Sr2Au3Ge (R-3m), under biaxial strain of +1.5% in the (0001) plane / PBEsol / near-Fermi-level density of states (DOS, window half-width ≈ 0.2 eV) 0.402 states/eV per atom / avg. in-plane stress (+ = tension) 1.774 GPa
TiAg5 (P4/mmm) / r2SCAN (remark: doubtful: a missing or small moment may come from starting with too little spin, or none) / near-Fermi-level density of states (DOS, window half-width ≈ 0.2 eV) 0.656 states/eV per atom
RuIn3 (P42/mnm), uniaxially strained by +0.8% along [110] / HISS / volume per atom 22.0 Å3/atom
SrNi3 (R-3m) / PBEsol+U / volume per atom 17.6 Å3/atom
Mn2InB2 (Cmmm) / LDA / near-Fermi-level density of states (DOS, window half-width ≈ 0.2 eV) 0.717 states/eV per atom
PdAg (P-6m2) / WC / near-Fermi-level density of states (DOS, window half-width ≈ 0.2 eV) 0.490 states/eV per atom / ⟨v_F⟩ 6.547 10⁵ m/s
InGaAl2Sb4 (P-42m) / PBEsol / ΔE_f -0.10 eV atom⁻¹
NbRh3 (Pm-3m) / r2SCAN / volume per atom 14.5 Å3/atom [expt.: volume = 14.34 Å³/atom (diffraction)]
Sn2TiS3Se3 (P3m1) / HSE06 / computed smallest direct gap 1.075 eV
GeSiO4 (Cmmm), -1% biaxial strain in the (001) plane / PBEsol / strain energy per atom 2.548 meV per atom / avg. in-plane stress (+ = tension) -4.684 GPa
CsAgS (P63/mmc) / vdW-DF3-opt2 / computed electronic band gap 0.50 eV
NbPdGe (I4mm) / HSE06 / near-Fermi-level density of states (DOS, window half-width ≈ 0.2 eV) 0.495 states/eV per atom / ⟨v_F⟩ 4.573 10⁵ m/s